Simulation summary

| crystal | symmetry | system | functional | computed min. direct gap [eV] | measured |
|---|---|---|---|---|---|
| Ge₂SSe | Pmc2₁, orthorhombic | - | HSE06@PBE | 1.685 | Ge2SSe (alloy, Pnma): smallest direct gap = 1.38 eV (polarised absorption and photoreflectance) |
| 2H-WSSe | P63mc | sheet, 1 layer | LDA | 1.891 | WSSe (alloy, P63/mmc): optical gap = 1.77 eV (1 layer, micro-photoluminescence peak) |
| akimotoite (MgSiO3) | R-3 | (11-20) surface, 7.1 Å film | HSE06@PBE | 5.429 | bulk MgSiO3 (enstatite, Pbca): band gap = 8.8 eV (300 K, normal-incidence specular reflectance) |
| Hg₃AsSe₃SI | P6₃mc, hexagonal | - | HSE06@PBE | 2.151 | - |